zinc-blende CdTe (F-43m)
functional: HSE06 hybrid DFT
computed band gap: 1.6 eV
measured: band gap 1.44 eV (β, 300 K)

rhombohedral nickel(II) oxide (R-3m, #166), +3% biaxial strain in the (0001) plane
functional: BLYP
computed band gap: 1.0 eV
measured: unstrained NiO (R-3m): band gap 4.0 eV (powder, O K-edge x-ray emission and absorption)

tetragonal ordered TlCl<sub>0.8</sub>I<sub>0.2</sub> (P4/mmm, #123)
functional: HSE03
computed band gap: 2.7 eV

Al3AsSb2 (P3m1)
functional: GW (G₀W₀@PBE)
computed band gap: 1.1 eV

hexagonal Ti<sub>3</sub>C<sub>2</sub>Cr (P6<sub>3</sub>/mmc, #194)
functional: DFT (PBE)
computed band gap: 0.0 eV

monoclinic ordered In<sub>0.75</sub>Al<sub>0.25</sub>N (Pm, #6), -1% uniaxial strain along [100]
functional: PBE0@PBE
computed band gap: 2.0 eV

hexagonal ordered W<sub>0.5</sub>Mo<sub>0.5</sub>PBr (P-6m2, #187), at 2 GPa
functional: rev-vdW-DF2
computed band gap: 0.0 eV

monoclinic TaVS<sub>5</sub> (Pm, #6), at 1 GPa
functional: SCAN
computed band gap: 0.0 eV

Pb2ZrTiO6 (I4mm), +1% biaxial strain in the (100) plane
functional: rev-vdW-DF2
computed band gap: 2.1 eV

orthorhombic ordered W<sub>0.5</sub>Mo<sub>0.5</sub>Te<sub>2</sub> (Pmma, #51)
functional: HSE06@PBE
computed band gap: 1.1 eV

HgZn3S4 (P-4m2), +1.2% biaxial strain in the (001) plane
functional: HSE06@PBE
computed band gap: 2.3 eV

monoclinic Hf<sub>2</sub>TiSnS<sub>8</sub> (Cm, #8), -1.5% biaxial strain in the (100) plane
functional: PBE+D3(BJ)
computed band gap: 0.4 eV

tetragonal ordered BaZr<sub>0.5</sub>Ti<sub>0.5</sub>O<sub>3</sub> (P4/mmm, #123), at 2 GPa
functional: r2SCAN meta-GGA
computed band gap: 2.3 eV
measured: BaZr0.5Ti0.5O3 (alloy, Pm-3m) at ambient pressure: band gap 3.3 eV (diffuse reflectance)

trigonal In<sub>6</sub>NP<sub>2</sub>As<sub>3</sub> (P3m1, #156)
functional: r2SCAN meta-GGA
computed band gap: 0.0 eV

AgGaTe2 (I-42d)
functional: HSE06@PBE
computed band gap: 1.1 eV
measured: band gap 1.32 eV (chalcopyrite, direct)

rhombohedral InGaO<sub>3</sub> (R3c, #161)
functional: SCAN
computed band gap: 2.3 eV
measured: InGaO3 (β-Ga2O3 type, C2/m): band gap 3.3 eV (approximate)